Computed values

We ran r2SCAN+D4 on the (11-20) facet of delafossite CuGaO2 [R-3m] (thickness t = 5.9 Å) and found that its surface energy is 1.33 J/m².

We ran DFT (PBEsol) on TiSi [Cmmm] (remark: doubtful: it includes the strain energy of another functional's geometry) and found that its formation energy is -0.63 eV per atom. In the lab, TiSi (Pnma) shows a formation enthalpy of -143 kJ/mol (mass spectrometry).

We ran DFT (r2SCAN) on Ag2PdH4 [I4/mmm] and found that its density of states within about 0.4 eV of the Fermi level is 0.033 states/eV per atom.

We ran r2SCAN+D3(BJ)-ATM on a two-dimensional structure of Al2InGaTeSe3 [Cm] (4L) and found that its cleavage energy is 0.21 J/m².

When Na2FeO4 [Cmcm] is calculated with DFT (LDA), the largest spin moment on one atom is 1.337 μB.

We ran DFT (PBEsol) on BaZnAsF [P4/nmm] and found that its volume is 20.9 Å³ per atom.

When Ga4Al2P3SbAs2 [Cm] is calculated with GFN1-xTB (tight binding), the transverse speed of sound in a polycrystal is 2.775 km/s and the elastic Debye temperature is 322.8 K.

We ran SCAN on neutral antisite P on the Si sublattice (PSi) (4-fold site) in Hf3Si3P8 [C2] (28-site supercell, all Δμ = 0 relative to the elemental phases) (remark: doubtful: it includes the strain energy of another functional's geometry) and found that its formation energy is 0.43 eV.

We ran DFT (PBE) on substitutional Pd on the Pt site (PdPt) in CoPtNi [P4/nmm] (25% Pd-doped) and found that its density of states within about 0.4 eV of the Fermi level is 1.225 states/eV per atom, its spin polarisation near the Fermi level is -54.08 %, its net spin moment of the cell is 10.76 μB and its largest spin moment on one atom is 1.825 μB.

We ran DFT (r2SCAN) on neutral antisite Cl on the Br sublattice (ClBr) in ordered KBr0.5Cl0.5 [P4/mmm] (supercell of 32 atoms) and found that its calculated widest gap near the Fermi level is 5.287 eV and its calculated gap between filled and empty levels is 5.287 eV.

When a neutral Bi vacancy (VBi) (site 1 of 2) in Bi2Sb2SeTe5 [Cm] (supercell of 30 atoms) is calculated with PBE+D3(BJ) (remark: doubtful: the moment doesn't fit the electron count, so bands are partly filled on this k-mesh), the net spin moment of the cell is 0.724 μB and the largest spin moment on one atom is 0.073 μB.

We ran PBE+D3(BJ) on substitutional Cl on the S site (ClS) (site 3 of 4) in ordered W0.5Mo0.5S2 [R3m] (sublattice concentration 1/16) (remark: doubtful) and found that its net spin moment of the cell is 0.109 μB and its largest spin moment on one atom is 0.031 μB.

We ran DFT (PBE) on KMgBi [P4/nmm] and found that its calculated band gap is 0.53 eV. In experiments on it, the band gap is 0.02 eV (single crystal, 5.2 K, scanning tunnelling spectroscopy).

When the (100) facet of LaCuAl3 [I4mm] (thickness t = 4.3 Å) is calculated with PBE+D3(BJ) (remark: doubtful: it includes the strain energy of another functional's geometry), the surface energy is 1.59 J/m².

We ran DFT (PBEsol) on a (001) thin film of ordered Hf0.5Zr0.5Si (film thickness ~12 Å, plane indexed on the ordered lattice, Ti replacing the outermost Zr atoms) and found that its density of states within about 0.2 eV of the Fermi level is 0.612 states/eV per atom.

We ran DFT (PBE) on a sheet of TaWS4 (remark: doubtful: the cell and its end members may not have kept one structure) and found that its energy of mixing from TaS2 and WS2 as such sheets is 11.86 meV/atom.

When substitutional Sb on the Sn site (SbSn) in AgCuNiSn [F-43m] (sublattice concentration 1/8) is calculated with PET-OMAD-S (machine-learned potential), the substitution energy is 0.33 eV.

We ran DFT (PBEsol) on a (001) film of Li2AgSn2 (about 10 Å thick (on the ordered crystal's own axes), with Zn for the outermost Li) and found that its mean distance to the nearest neighbour is 2.721 Å, its height between the outermost atoms is 8.373 Å and its distance from a replaced site to the nearest atom of the rest of the film is 2.648 Å.

We ran PBE+D3(BJ) on a neutral Te-on-Se antisite (site 1 of 3) in Hg2Mg4Se3Te3 [P3m1] (48-atom cell, from the pure elements) (remark: doubtful: it includes the strain energy of another functional's geometry) and found that its formation energy is 0.38 eV.

We ran DFT (PBEsol) on the (11-20) surface of In2GaAlP4 [P3m1] (4.0 Å film) (remark: doubtful: it includes the strain energy of another functional's geometry) and found that its surface energy is 0.62 J/m².

When the (001) facet of PbF2 [P4_12_12] (thickness t = 10.0 Å) is calculated with DFT (PBEsol), the electron affinity is 2.45 eV.

When the (110) facet of zincblende Si0.5Ge0.5 [F-43m] (H-capped slab of thickness 9.9 Å) is calculated with DFT (PBEsol) (remark: doubtful: it includes the strain energy of another functional's geometry), the surface energy relative to the bulk and H2 molecules is 0.253 J/m².

When D022 TiAl3 [I4/mmm] is calculated with BLYP (remark: doubtful: it includes the strain energy of another functional's geometry), the formation energy is -0.37 eV per atom. Experimentally, it has a formation enthalpy of -145.2 kJ/mol (from fcc Al and alpha-Ti).

We ran optB86b-vdW on ordered ZnSe0.25Te0.75 [Cm] and found that its calculated band gap is 0.55 eV.